TiSSe [R3m], 2D sheet, 1 layer thick by PBE+D3(BJ) → energy of cleavage 0.52 J m⁻²
YCI [C2/m], sheet, 1 layer by DFT (LDA) → E<sub>form</sub> -1.12 eV per atom
Ga<sub>2</sub>AlAs<sub>3</sub>(010) surface [Imm2], film thickness 12.1 Å by HSE06@PBE → theoretical energy band gap 1.56 eV
NiAs-type MnSb [P63/mmc] by DFT (r2SCAN) → magnetic moment per atom 1.76 μB/atom; vs experimental value: saturation moment per atom 1.75 μB (NiAs type, extrapolated to 0 K)
InGaO<sub>3</sub>(0001) surface [R-3], film thickness 4.8 Å by WC (remark: doubtful: it includes the strain energy of another functional's geometry) → surface energy per unit area 1.31 J m⁻²
fcc iridium(001) surface [Fm-3m], film thickness 9.6 Å by DFT (LDA) → theoretical energy band gap 0.00 eV; vs experimental value: bulk Ir (Fm-3m): band gap 0 eV (a metal, no gap)
Ga<sub>5</sub>P<sub>4</sub>As(010) surface [Cm], film thickness 3.9 Å by DFT (PBEsol) → ionization potential 5.50 eV
Ti2N2ClBr [R3m], Te substituting for Cl, 1 in 4 by PBE+D3(BJ) (remark: doubtful: the moment doesn't fit the electron count, so bands are partly filled on this k-mesh) → total magnetization of the cell 0.719 μ_B, highest spin magnetic moment among all atomic sites 0.233 μ_B
Ta<sub>3</sub>Nb<sub>2</sub>VN<sub>6</sub> [P-6] by PET-OMat-S (machine-learned potential) → C<sub>44</sub> 160.2 GPa, ω<sub>max</sub>(Γ) of the simulation cell 662.9 1/cm, ΔE<sub>mix</sub> vs. P-6 TaNbN<sub>2</sub> and P-6 TaVN<sub>2</sub> 16.43 meV atom⁻¹, VRH Poisson's ratio 0.272, isotropic aggregate V<sub>P</sub> 6.811 km/s, transverse acoustic velocity v<sub>T</sub> in polycrystalline form 3.813 km/s
cotunnite strontium fluoride(010) surface, film thickness 5.7 Å by HSE06@PBE → theoretical E<sub>g</sub>^dir 8.126 eV
Cd<sub>2</sub>SSe(11-20) surface [R-3m], film thickness 5.9 Å by DFT (r2SCAN) → surface energy per unit area 0.79 J m⁻²
SnGeSi<sub>2</sub>O<sub>8</sub> [C2], neutral V<sub>O</sub> defect (site 3 of 4), supercell size: 24 atoms, reference: pure elements by DFT (PBE) (remark: doubtful: it includes the strain energy of another functional's geometry) → ΔE<sub>f</sub> 3.64 eV
Al<sub>3</sub>In<sub>5</sub>Ga<sub>2</sub>As<sub>10</sub> [Pm] by DFT (PBEsol) → avg. distance from In to its 4 NNs 2.612 angstrom, avg. distance from Al to its 4 NNs 2.470 angstrom
Ge<sub>3</sub>Si<sub>3</sub>N<sub>8</sub> [R-3m] by PET-OMAD-S (machine-learned potential) → average volume per atom 9.1 A^3/atom
In<sub>3</sub>PAsSb [P3m1] by DFT (PBEsol) → average volume per atom 29.3 A^3/atom
Ti<sub>2</sub>CGa MAX phase [P6<sub>3</sub>/mmc], Pb<sub>Ga</sub> defect, x_Pb = 25% by MS2 → DOS within ~0.4 eV of E<sub>F</sub> 0.366 states/eV per atom
calcium orthostannate [Pbam] by r²SCAN+rVV10 → compression modulus 136 GPa; vs experimental value: bulk modulus 125 GPa (orthorhombic Pb2PtO4-type, 300 K, high-pressure synchrotron powder XRD)
InGaN<sub>2</sub> [P3m1] by DFT (PBEsol) (remark: doubtful) → theoretical maximum gap around the Fermi energy 0.432 eV; vs experimental value: In0.5Ga0.5N (alloy, wurtzite, P63mc): band gap 1.75 eV (film, 295 K, optical absorption)
TeS<sub>3</sub> [Im-3m] by DFT (PBE) → average volume per atom 21.0 A^3/atom
Pb2TiSnO6 [I4mm] by DFT (PBE) → direction-averaged optical dielectric constant 5.721, isotropically averaged refractive index n(λ → ∞) 2.392, signed birefringence (n<sub>ε</sub> − n<sub>ω</sub>) -0.085
CdBiS<sub>2</sub>Br(100) surface [C2/m], film thickness 13.3 Å by DFT (PBEsol) (remark: doubtful: it includes the strain energy of another functional's geometry) → surface energy per unit area 0.47 J m⁻²
Ga<sub>6</sub>PN<sub>2</sub>As<sub>3</sub> [P31m] by DFT (PBE) → compression modulus 81 GPa
HfTi<sub>3</sub> [P4/mmm], vanadium substituting for hafnium, site fraction 1/8 by PET-OMat-S (machine-learned potential) → ΔE<sub>sub</sub> 0.27 eV
InGa<sub>2</sub>Al<sub>2</sub>P<sub>5</sub> [Cm] by WC → electron effective mass 0.35 m₀